Simulation summary

| Crystal | Space group | System | Theory | Remark | Result | experiment |
|---|---|---|---|---|---|---|
| Rh8Zn5B4 | Cmmm | (120) surface | DFT-r2SCAN | - | surface energy 1.8 J m-2 | - |
| intermetallic MgPt6Al8 | R-3 | - | DFT-r2SCAN | - | mean formation energy of a set of vacancies 1.76 eV | - |
| BiCaO2Cl | P2_1/m | - | DFT-r2SCAN | - | optical dielectric constant calculated with r2SCAN 3.84 | - |
| strontium magnesium nitride (SrMg2N2) | P-3m1 | - | G0W0 from r2SCAN (with r2SCAN's spin-orbit coupling added) | - | calculated minimum direct band gap (G0W0+SOC) 3.35 eV; calculated G0W0+SOC direct–fundamental gap difference 0.00 eV | - |
| Cd2GeAs4(001) slab | Pnma | - | DFT-r2SCAN | - | ionization potential 4.9 eV | - |
| lead manganese chromium oxide (Pb2Mn2CrO9) | P-1 | - | r2SCAN+U | - | formation energy from the elements -1.7 eV/atom | - |
| BaAgPb4 | Cmcm | - | DFT-r2SCAN | - | formation energy from the elements -0.3 eV/atom | - |
| tetragonal ZrOS | - | - | DFT-r2SCAN | - | atomic volume 14 A^3/atom | ZrOS (P213): volume = 15.40 Å³/atom (diffraction) |
| strontium magnesium indium oxide (Sr7Mg16InO24) | Fmm2 | - | PBE0 | the magnetic order is undecided | net spin moment 0.0 Bohr magnetons per atom | - |
| hafnium zirconium oxide (HfZr2O) | Pnna | - | RPBE | - | hydrogen adsorption energy calculated with the RPBE functional -1.087 eV | - |
| sodium tin oxide (Na2Sn4O9) | P-3c1 | - | DFT-r2SCAN | - | optical dielectric constant calculated with r2SCAN 3.83 | - |
| barium zirconium nitride (Ba4ZrN4) | P-1 | - | DFT-r2SCAN | - | compression modulus 57 GPa | - |
| AlSrSiN3 | P2_1 | - | an estimate of Ce³⁺'s light (PBEsol ΔSCF and a learned potential's force constants, scaled to measurement) | - | estimated Eem (Ce³⁺, 5d→4f) 2.56 eV | - |
| intermetallic MgAg6Zn6(52-70) slab | R-3 | - | DFT-r2SCAN | - | vacuum work function 4.4 eV | - |
| scheelite-type PrAsO4(001) slab | - | - | DFT-r2SCAN | 4f levels left out | ionization potential 7.3 eV | - |
| silver titanium fluoride (AgTiF6) | P-1 | - | DFT-r2SCAN | - | compression modulus 20 GPa | - |
| orthorhombic antiperovskite Ba3SiO | - | - | r2SCAN+rVV10 | - | net spin moment 0.0 Bohr magnetons per atom | - |
| Hf3ScC3N(100) slab | I4mm | - | DFT-r2SCAN | - | vacuum work function 3.9 eV | - |
| Na5P3O10 | C2/c | - | GW (G0W0 from r2SCAN) | - | calculated electronic band gap 8.7 eV | - |
| calcium indium oxide (Ca2In2O5) | Ima2 | - | DD-r2SCANH with spin-orbit coupling | - | Eg^dir − Eg (DD-r2SCANH) 0.00 eV | - |
| potassium bismuth selenide (K2Bi8Se13) | C2/m | neutral vacant Se site (Va_Se), Se-rich chemical potentials | r2SCAN+rVV10 | - | defect formation enthalpy ΔHf 1.8 eV | - |
| magnesium mercury telluride (MgHg2Te3) | Cc | (010) surface plane | DFT-r2SCAN | - | surface energy 0.2 J m-2 | - |
| Sr3B2N4 | Pm-3m | - | DFT-HSE06 | - | calculated electronic band gap 3.1 eV | - |
| Pr4Sb3Se | P2/c | (10-1) surface | DFT-r2SCAN | - | surface energy 0.5 J m-2 | - |